TiTaNbCo9 (space group Amm2)
functional: PBE
total magnetic moment per atom: 0.47 μ_B/atom

FeNi2 (space group Cmmm, no. 65)
functional: EAM (force field)
average volume per atom: 10.4 A^3/atom

NiTi2 (space group Fm-3m, no. 225)
functional: PBEsol
average volume per atom: 16.0 A^3/atom
experiment: NiTi2 (Fd-3m): volume = 15.11 Å³/atom (diffraction)

hcp Ag
functional: PBEsol+D3(BJ)
lowest q = 0 optical phonon frequency ν_opt (minus sign if imaginary): 79.20 cm^-1

InGa5P5Sb (space group P3m1, no. 156)
functional: LDA
cell parameter a: 3.930 Å
c-axis length: 19.51 Å
mass per unit volume: 4.708 g/cm3
average distance from each atom to its closest neighbor: 2.375 Å

Co2Cu (space group I4/mcm, no. 140), P = 3 GPa
functional: PBE
volume change: -1.770 %

GePb7 (space group P-43m, no. 215)
functional: rSCAN
calculated electronic band gap: 0.00 eV

Cu2InAlTe4 (space group I-4, no. 82)
functional: SevenNet-l3i5 (machine-learned potential)
average volume per atom: 29.6 A^3/atom

MgPb2S2Se (space group Imm2, no. 44), biaxial ε∥ = +1.5%, (100) plane
functional: optB86b-vdW
calculated minimum direct band gap: 1.106 eV

orthorhombic PtSi, +1% [001] uniaxial strain
functional: PBEsol
cell parameter a: 5.577 Å
b lattice parameter: 3.592 Å
c-axis length: 5.987 Å
mass per unit volume: 12.36 g/cm3
average distance from each atom to its closest neighbor: 2.427 Å
shortest center-to-vertex distance in the Pt coordination polyhedron: 2.427 Å
experiment: PtSi (Pnma): a = 5.577 Å (diffraction, on the paper's own axes); unstrained PtSi (MnP type, Pnma): density = 12.4 g/cm³

La2NiTiO6 (space group P4/mmm, no. 123), in the La2NiAlO6 lattice
functional: PBEsol
density of states within about 0.2 eV of the Fermi energy: 0.182 states/eV per atom

SnGeSe2 (space group R-3m)
functional: PBE
enthalpy of formation: -0.31 eV per atom

ordered Mg0.5Hg0.5Se (space group Pm, no. 6), biaxial ε∥ = +0.5%, (001) plane
functional: PBEsol
electron effective mass m*: 0.07 m₀

Al3PNSb (space group P3m1, no. 156)
functional: PET-OMat-S (machine-learned potential)
arithmetic mean of the Voigt and Reuss shear moduli: 25.09 GPa
isotropic Young's modulus in the Voigt–Reuss–Hill (VRH) scheme: 67.44 GPa
elastic modulus C11: 88.14 GPa
elastic modulus C12: 49.77 GPa
elastic modulus C13: 60.96 GPa
elastic modulus C33: 161.9 GPa

B1 ScN
functional: PBEsol
density of states within about 0.2 eV of the Fermi energy: 0.029 states/eV per atom
arithmetic mean of the Voigt and Reuss shear moduli: 169.3 GPa
isotropic Young's modulus in the Voigt–Reuss–Hill (VRH) scheme: 402.7 GPa
elastic modulus C11: 437.5 GPa
elastic modulus C12: 105.0 GPa
elastic modulus C44: 171.4 GPa

SnReS3Se (space group P3m1), +2.4% uniaxial strain along [0001]
functional: PBE+D3(BJ)
avg. transverse strain εT: -0.187 %

Ga5AlP4As2 (space group P3m1, no. 156)
functional: GFN1-xTB (tight binding)
average volume per atom: 23.9 A^3/atom

TaWMo2Si8 (space group Pmmm, no. 47), +1.5% equibiaxial strain in (100), other strain components zero
functional: r²SCAN
density of states within about 0.4 eV of the Fermi energy: 0.205 states/eV per atom
total energy per atom referenced to zero strain: 9.674 meV/atom
mean in-plane stress (negative in compression): 7.427 GPa

monoclinic Li2ZrO3, biaxial ε∥ = +1.5%, (001) plane
functional: rigid-ion Morse (force field)
total energy per atom referenced to zero strain: 2.783 meV/atom
mean in-plane stress (negative in compression): 2.816 GPa

brookite TiO2 (space group Pbca), +1% biaxial strain in the (001) plane
functional: GFN1-xTB (tight binding)
average volume per atom: 9.7 A^3/atom
experiment: unstrained TiO2 (Pbca): volume = 10.72 Å³/atom (diffraction)

TaRu2Al (space group P4/mmm)
functional: r²SCAN
elastic modulus C13: 141.7 GPa
elastic modulus C33: 458.5 GPa
elastic modulus C44: 120.2 GPa
isotropic Poisson ratio (VRH): 0.267
speed of sound (longitudinal, polycrystalline): 6.028 km s⁻¹
isotropic aggregate VS: 3.397 km s⁻¹

HfNbO4 (space group P-4m2, no. 115)
functional: MACE-MPA-0 (machine-learned potential)
lowest q = 0 optical phonon frequency ν_opt (minus sign if imaginary): 60.44 cm^-1

HfSnS2Se2 (space group Pm, no. 6), +1% [001] uniaxial strain
functional: PET-OMAD-S+D3(BJ) (machine-learned potential)
average volume per atom: 22.3 A^3/atom

fcc Au
functional: TPSS
density of states within about 0.2 eV of the Fermi energy: 0.283 states/eV per atom
avg. Fermi velocity vF: 13.52 10⁵ m/s